Simulation summary

Q: What does WC give for BC8 tin?
A: The density of states within about 0.2 eV of the Fermi level is 0.302 states/eV per atom.

Task: estimate the DFT-PBE result for a two-dimensional structure of MoSnSe4.
Answer: density of states within about 0.2 eV of the Fermi level 0.581 states/eV per atom

As measured, GaP (F-43m) has a smallest direct gap of 2.89 eV.
Task: estimate the rSCAN result for gallium phosphide (GaP).
Answer: calculated smallest direct gap 2.253 eV

When unstrained TiO2 (I41/amd) is measured, the volume is 11.37 Å³/atom (298 K, diffraction).
Q: What does GFN1-xTB (tight binding) give for anatase titanium dioxide (space group No. 141) (-3% isotropic strain within the (001) plane)?
A: The volume is 10.1 Å³/atom.

Q: What does DFT-PBEsol give for Ge5SeTe4 (space group No. 160)?
A: The volume is 29.1 Å³/atom.

Q: What does GW (G₀W₀@PBEsol) give for antifluorite rubidium telluride (space group No. 225)?
A: The calculated smallest direct gap is 3.585 eV.

Task: estimate the DFT-r2SCAN result for Ge3SiO8 (space group No. 5) (+2% biaxial strain parallel to (001), zero out-of-plane strain).
Answer: hole mass (harmonic mean over directions) 2.832 m_e, energy relative to the unstrained cell 0.967 meV/atom and mean in-plane stress, positive in tension 0.947 GPa

Task: estimate the DFT-PBE result for CdZn3O4 (space group No. 38) (+1% biaxial strain parallel to (001), zero out-of-plane strain).
Answer: mean distance to the nearest neighbour 2.039 Å, shortest distance from Zn to its first shell of neighbours 1.986 Å and longest distance from Zn to its first shell of neighbours 2.077 Å